FeNi2 in P-62m, no. 189
functional: hybrid DFT (HSE06)
remark: doubtful: the cells may be in different spin or electronic states, so their differences needn't come from the stated change
magnetic moment: 1.49 μB/atom
expt.: FeNi2 (alloy, Fm-3m): saturation moment per atom 1.444 μB (2 K, SQUID)